Computed values

| Compound | Symmetry | System | experiment | Method | Remark | Calculated smallest direct gap [eV] |
|---|---|---|---|---|---|---|
| CdZnO2 | Pmc21 | - | - | mBJ | - | 1.790 |
| Mg2Ti3O8 | P63mc | - | - | DFT (PBEsol) | - | 2.871 |
| MgCd3S4 | Cmmm | - | - | PBE+D4 | - | 0.251 |
| GaInN2 | P-4m2 | +1.5% uniaxial strain along [001] | In0.5Ga0.5N (alloy, wurtzite, P63mc): band gap = 1.75 eV (film, 295 K, optical absorption) | HSE06@PBE | - | 1.299 |
| Sn4S5Se3 | Cm | -0.5% biaxial strain in the (001) plane | unstrained SnS1.25Se0.75 (alloy, P-3m1): optical gap = 1.71 eV (300 K, piezoreflectance) | PBE0@PBE | - | 1.883 |
| Zn3MgO4 | Pm | at 8 GPa | Zn3MgO4 (alloy, P63mc): band gap = 3.83 eV (film, optical absorption) | DFT (PBEsol) | - | 1.290 |
| Hf3GeO8 | P4/mmm | - | - | HSE06@PBE | doubtful: the step to a band edge, which was taken from another method's bands, may not hold here | 1.327 |
| Ge2CO6 | C222 | - | - | revPBE | - | 3.183 |
| PbGeO2 | P4/nmm | - | - | HSE06@PBE | - | 2.401 |
| cubic TiSrO3 | - | +1% uniaxial strain along [001] | unstrained TiSrO3 (Pm-3m): smallest direct gap = 3.85 eV (spectroscopic ellipsometry at room temperature) | B3LYP | - | 3.890 |
| Hf3N2O3 | Cmcm | - | - | PBE0 | - | 5.521 |
| alpha-cristobalite-type CO2 | - | at 9 GPa | - | HSE06@PBE | - | 9.263 |
| Cs6OCl4 | R-3c | on the lattice of Cs6OBr4 | - | HSE06@PBE | - | 3.522 |
| AlSbFe2O6 | R3 | - | - | r2SCAN0 | doubtful: the step to a band edge, which was taken from another method's bands, may not hold here | 2.352 |
| CdZnTe2 | P3m1 | -1.5% uniaxial strain along [11-20] | - | DFT (PBE) | - | 0.574 |
| TiO2 | P3_221 | on the lattice of SnO2 | unstrained TiO2 (anatase, I41/amd): smallest direct gap = 3.5 eV | DFT (PBE) | - | 3.513 |
| rock-salt AlN | - | -3% biaxial strain in the (001) plane, other dimensions held | AlN (F-43m): smallest direct gap = 5.93 eV (film, spectroscopic ellipsometry) | DFT (PBE) | - | 6.140 |
| Bi2S3 | R-3m | - | Bi2S3 (Pnma): smallest direct gap = 1.7 eV (electrodeposited film) | DFT (LDA) | - | 0.312 |
| Ca2Ge | Fm-3m | - | - | hybrid DFT (HSE06) | - | 1.093 |
| Zn3In2S6 | P3m1 | +2.25% uniaxial strain along [1-100] | unstrained Zn3In2S6 (P3m1): band gap = 2.8 eV (optical absorption) | hybrid DFT (HSE06) | - | 0.841 |
| Cd4S3Te | Cm | at 4 GPa | - | DFT (PBEsol) | doubtful: it relaxed to a cell whose proportions differ from the given one's by over 8% | 0.949 |
| NbTaO5 | Pmn2_1 | - | - | PBE0@PBE | - | 5.480 |
| SnHf2Sr3O9 | P-3m1 | +1.6% biaxial strain in the (0001) plane | - | HSE06@PBE | - | 6.096 |
| berthierite (FeSb2S4) | - | at 8 GPa | - | HSEsol | - | 1.655 |